Simulation summary

With HISS, we obtain for BAl₂N₃ in Cc a theoretical direct gap Eg,dir of 5.357 eV. With r2SCAN, we obtain for NbRuRhCu in Pmmm a volume per atom of 14 Å3/atom. With PBEsol, we obtain for TaVN₂ in Pmma a resistivity ρ at 300 K of 23 μΩ·cm. With HSE06, we obtain for ZnSiPSb in I2₁2₁2₁ a theoretical direct gap Eg,dir of 1.105 eV. Calculations on trirutile MgBi₂O₆ (-0.5% biaxial strain in the (001) plane) with LDA yield a strain energy of 0.438 meV/atom and an average in-plane normal stress (+ tensile, − compressive) of -1.098 GPa. With r2SCAN, we obtain for Pb₃Hg₂SeTe₄ in R-3m (remark: without LO-TO splitting) a maximum zone-center phonon frequency (no LO-TO splitting) of 127 cm-1. With HLE17, we obtain for Mg₈SeSTe₆ in Pm (-1% uniaxial strain along [010]) a theoretical direct gap Eg,dir of 3.287 eV. Calculations on La4O in Pm-3m with HSE06 (remark: without LO-TO splitting) yield a maximum zone-center phonon frequency (no LO-TO splitting) of 236 cm-1. With SevenNet-l3i5 (machine-learned potential), we obtain for TaPtCu₄ in F-43m a ΔEf of -0.2 eV/atom. Calculations on ordered In₀.₆Al₀.₄Sb in Cm with PET-MAD-S 1.6+D3(BJ) (machine-learned potential) yield a largest normal-mode wavenumber at the simulation cell's Brillouin-zone center of 312.6 cm-1. In experiments on BaSnO3 (cubic perovskite, Pm-3m), the electronic permittivity is 3.39 (single crystal, melt-grown, ellipsometry) and the refractive index is 1.92 (single crystal, at 1800 nm). Calculations on BaSnO3 in R-3 with PBEsol yield a mean high-frequency relative permittivity of 4.125, a direction-averaged n(0) of 2.031 and a birefringence (ne − no) of -0.078. Calculations on BaCaAs2 in P-6m2 (-2% uniaxial strain along [1-100]) with mBJ yield a theoretical direct gap Eg,dir of 1.004 eV. Calculations on K₂CdSiS₄ in I-42m with PBEsol yield a B0 of 28 GPa. Calculations on GaY₂BP₄ in Pm with PET-OMat-S (machine-learned potential) (remark: without LO-TO splitting) yield a maximum zone-center phonon frequency (no LO-TO splitting) of 632 cm-1. With HSE06, we obtain for Zr3SiO8 in I-42m a theoretical band gap Eg of 5.7 eV. With PBEsol, we obtain for RhNi2Sn in P4/mmm a theoretical band gap Eg of 0.0 eV. With PBEsol, we obtain for CrRh4 in I4/mmm a B0 of 290 GPa. With r2SCAN, we obtain for Na₂CuAg₃Cl₆ in C2 a volume per atom of 26 Å3/atom. Calculations on LiInRuH₆ in P312 with HSEsol+SOC yield a theoretical direct gap Eg,dir of 2.929 eV. In the lab, CuInS2 (I-42d) shows a formation enthalpy of -221.7 kJ/mol. With PBEsol, we obtain for chalcopyrite copper indium sulfide in I-42d a ΔEf of -0.5 eV/atom. With MACE-MPA-0 (machine-learned potential), we obtain for Au2CuSbSe4 in I-42m (at 0.5 GPa) (remark: without LO-TO splitting) a maximum zone-center phonon frequency (no LO-TO splitting) of 162 cm-1. With PBEsol, we obtain for Hf₂Ge in I4/mcm a wavenumber of the lowest-lying optical phonon at the Brillouin zone centre (negative if imaginary) of 93.18 cm-1. Calculations on Cd₄MgZnSe₅Te in Cm (-3% biaxial strain in the (001) plane) with r2SCAN0+SOC yield a theoretical direct gap Eg,dir of 2.391 eV, a strain energy of 11.47 meV/atom and an average in-plane normal stress (+ tensile, − compressive) of -2.227 GPa. Calculations on L21 VRu₂Si (at 7.5 GPa) with LDA (remark: not the ground state) yield a volume per atom of 12 Å3/atom. In the lab, LiBr (Fm-3m) shows a volume of 20.81 Å³/atom (diffraction). Calculations on rock-salt lithium bromide in Fm-3m with PET-OMAD-S (machine-learned potential) yield a volume per atom of 20 Å3/atom. With r2SCAN, we obtain for ScW2Si2 in P4/mbm a volume per atom of 15 Å3/atom. With SevenNet-l3i5 (machine-learned potential), we obtain for Cs₃YNb₂O₈ in P-3m1 a ΔEf of -2.6 eV/atom. Calculations on Th₂As₂Se in P-3m1 with PBEsol yield a crystal density of 8.645 g/cm3, an average distance from each atom to its closest neighbor of 2.949 angstrom, an a-axis length of 5.000 angstrom, a unit-cell edge length c of 6.146 angstrom and a ⟨d⟩ from the As site to its 4 NNs of 2.912 angstrom. Calculations on Sn₅S₂Se₂Te in R3m (-2.4% biaxial strain in the (10-10) plane) with PBEsol yield a wavenumber of the lowest-lying optical phonon at the Brillouin zone centre (negative if imaginary) of 16.77 cm-1. With PET-MAD-S 1.6 (machine-learned potential), we obtain for ThSiSe in I4/mmm (+4.5% shear strain between [110] and [001]) a strain energy of 9.806 meV/atom and a shear stress τ of 2.919 GPa. Calculations on LaAgZn₂Al in Imm2 with r2SCAN yield a ΔEf of -0.4 eV/atom. With PBEsol, we obtain for Cs₂CaCd₂S₄ in C2/m (remark: without LO-TO splitting) a maximum zone-center phonon frequency (no LO-TO splitting) of 293 cm-1.